DFT results

Task: estimate the r2SCAN+rVV10 result for tetragonal NbCoGa$_{2}$ in P4/mmm, no. 123 (-1% uniaxial deformation along [100]).
Answer: magnetization M 0.2 μ_B/atom

Task: estimate the v2-sregTM result for L10 MnPd in P4/mmm (+1% uniaxial strain along [001]).
Answer: magnetization M 0.0 μ_B/atom

Task: estimate the OFR2 result for Mn2OsSi in F-43m (remark: not the ground state).
Answer: magnetization M 0.5 μ_B/atom

Q: What does mBEEF give for orthorhombic Co$_{4}$CuAgAl$_{2}$ in Cmmm, no. 65?
A: The magnetization M is 0.7 μ_B/atom.

Q: What does GGA-PBEsol give for fct FePt (+3% axial strain along [100] at fixed cross-section)?
A: The magnetization M is 1.6 μ_B/atom.
As measured, unstrained FePt (P4/mmm) has a net moment of 1.7 μB/atom.

Task: estimate the GGA-PBEsol result for tetragonal FePdNi in I4mm, no. 107.
Answer: magnetization M 1.3 μ_B/atom

Q: What does HISS give for MnWO₄ in No. 2 (remark: not the ground state)?
A: The magnetization M is 0.8 μ_B/atom.

Task: estimate the vdW-DF-cx+U result for tetragonal CuSO$_{4}$ in I$\bar{4}$, no. 82 (lattice parameters set to AgSO$_{4}$ values).
Answer: magnetization M 0.2 μ_B/atom

Task: estimate the AM05 result for trigonal IrRh$_{5}$Ni$_{3}$ in P31m, no. 157.
Answer: magnetization M 0.2 μ_B/atom

Q: What does r²SCAN give for Ti2W3C2N3 in P3m1?
A: The magnetization M is 0.1 μ_B/atom.

Task: estimate the mBEEF result for orthorhombic MnPdPt$_{2}$O$_{6}$ in Cmmm, no. 65 (remark: not the ground state).
Answer: magnetization M 0.5 μ_B/atom

Q: What does r²SCAN give for Ni5Pd3Ag2 in C2?
A: The magnetization M is 0.5 μ_B/atom.

Task: estimate the r²SCAN result for Nb2FeZn3 in R-3m.
Answer: magnetization M 0.0 μ_B/atom

Q: What does rMS-RPBEl give for tetragonal Ca$_{3}$Ru$_{2}$Au in P4/mmm, no. 123 (remark: doubtful)?
A: The magnetization M is 0.4 μ_B/atom.

Task: estimate the HSE result for cubic Co$_{3}$PdMn$_{4}$ in Im$\bar{3}$m, no. 229 (lattice parameters set to Co$_{3}$NiMn$_{4}$ values).
Answer: magnetization M 2.6 μ_B/atom

Q: What does TM give for hexagonal CrSe in P6$_{3}$/mmc, no. 194?
A: The magnetization M is 1.8 μ_B/atom.

Task: estimate the vdW-DF result for tetragonal Sr$_{2}$Mn$_{3}$As$_{2}$O$_{2}$ in I$\bar{4}$m2, no. 119 (lattice parameters set to Ba$_{2}$Mn$_{3}$As$_{2}$O$_{2}$ values).
Answer: magnetization M 0.5 μ_B/atom

Q: What does TPSS give for cubic MnGa$_{4}$ in Im$\bar{3}$m, no. 229?
A: The magnetization M is 0.0 μ_B/atom.

Q: What does GGA-PBEsol give for orthorhombic SrEuAu$_{2}$P$_{2}$ in Imm2, no. 44?
A: The magnetization M is 1.2 μ_B/atom.

Q: What does PBEsol+SOC give for cubic Fr$_{2}$CsCuF$_{6}$ in Fm$\bar{3}$m, no. 225?
A: The magnetization M is 0.2 μ_B/atom.

Q: What does HISS give for L21 FeCo$_{2}$Ge?
A: The magnetization M is 1.5 μ_B/atom.
Measurements on it find a saturation moment per atom of 1.425 μB (full-Heusler).

Task: estimate the GGA-PBEsol result for tetragonal VFe$_{2}$Cu in I$\bar{4}$m2, no. 119 (lattice parameters set to VCuPd$_{2}$ values) (remark: doubtful).
Answer: magnetization M 0.7 μ_B/atom

Task: estimate the WC result for cubic NiCo$_{3}$ in Pm$\bar{3}$m, no. 221 (lattice parameters set to MoCo$_{3}$ values).
Answer: magnetization M 1.4 μ_B/atom

Q: What does GGA-PBEsol give for tetragonal TaVTi$_{4}$Ga$_{2}$ in I4/mmm, no. 139 (under biaxial strain of +2% in the (001) plane, other dimensions fixed)?
A: The magnetization M is 0.2 μ_B/atom.